How well do first-principles methods describe Sr2Pd2In (C2/c)?

### Volume
| source | value | notes |
|---|---|---|
| DFT (LDA) | 23.94 Å³/atom | calculated |
| PET-OMat-S (machine-learned potential) | 26.38 Å³/atom | calculated |
| DFT-r2SCAN | 25.7 Å³/atom | calculated |
| MACE-MPA-0 (machine-learned potential) | 26.48 Å³/atom | calculated |
| SevenNet-0 (machine-learned potential) | 26.43 Å³/atom | calculated |
| DFT-PBEsol | 24.85 Å³/atom | calculated |
| r2SCAN+rVV10 | 25.23 Å³/atom | calculated |
| DFT-PBE | 26.35 Å³/atom | calculated |
| lab | 25.54 Å³/atom | diffraction |